## Cu16In7O32V (C2)
r2SCAN+U results
atomic volume: 10 Å3/atom

## BaNi2Al5 (Immm)
DFT-r2SCAN results
atomic volume: 18 Å3/atom

## ordered Ba0.5Ca0.5Sn (Amm2)
DFT-r2SCAN results
atomic volume: 36 Å3/atom

## B6Fe3Th2 (Cmmm)
DFT-r2SCAN results
atomic volume: 12 Å3/atom

## stenonite (AlCF5O3Sr2)
DFT-HSE06 results
atomic volume: 13 Å3/atom
measured: volume 12.85 Å³/atom (diffraction)

## Cd3Te2Se (Cc)
HSE06+D3 results
atomic volume: 31 Å3/atom

## Hf2AlSi2 (Immm)
DFT-r2SCAN results
atomic volume: 17 Å3/atom

## Ru2Ge3 (Pbcn)
DFT (LDA) results
atomic volume: 15 Å3/atom
measured: volume 14.68 Å³/atom (diffraction)

## Ag7Cr8CuHf8S32 (Fmm2)
DFT-r2SCAN results
atomic volume: 20 Å3/atom

## Ag2GeHgSe2Te2 (C2)
r2SCAN+rVV10 results
atomic volume: 29 Å3/atom

## Bi4O11Ta2 (P-1)
DFT-r2SCAN results
atomic volume: 15 Å3/atom

## Bi2O16Te2W3 (C2/c)
r2SCAN+rVV10 results
atomic volume: 14 Å3/atom

## LaOSi (P4/nmm)
DFT-r2SCAN results
atomic volume: 21 Å3/atom

## Cu3Sn (Pmmn)
optB88-vdW results
atomic volume: 15 Å3/atom
measured: volume 14.05 Å³/atom (diffraction)

## BaHgO2 (R-3m)
DFT-r2SCAN results
atomic volume: 24 Å3/atom
measured: BaHgO2 (P6322): volume 20.59 Å³/atom (diffraction)

## BIn11O48W12 (Cmm2)
r2SCAN+U results
atomic volume: 12 Å3/atom

## CuAuIn2Te2Se2 (C2)
r2SCAN+rVV10 results
atomic volume: 28 Å3/atom

## GaLa3N (I4/mcm), without spin polarization
DFT-r2SCAN results
atomic volume: 26 Å3/atom

## TaB (Cmcm)
r2SCAN+rVV10 results
atomic volume: 11 Å3/atom
measured: volume 11.21 Å³/atom (diffraction)

## CaFe3O5 (Cmcm)
DFT-r2SCAN results
atomic volume: 10 Å3/atom
measured: volume 10.62 Å³/atom (diffraction)

## MgO6Ru2 (P4_2/mnm)
r2SCAN+U results
atomic volume: 11 Å3/atom

## cubic perovskite barium metasilicate (Pm-3m)
DFT-HSE06 results
atomic volume: 11 Å3/atom

## NdCrO4 (neodymium chromate(V)) (I4_1/amd)
DFT-HSE06 results
atomic volume: 14 Å3/atom
measured: volume 14.26 Å³/atom (diffraction)

## AsDyPt (P6_3/mmc)
DFT-r2SCAN results
atomic volume: 20 Å3/atom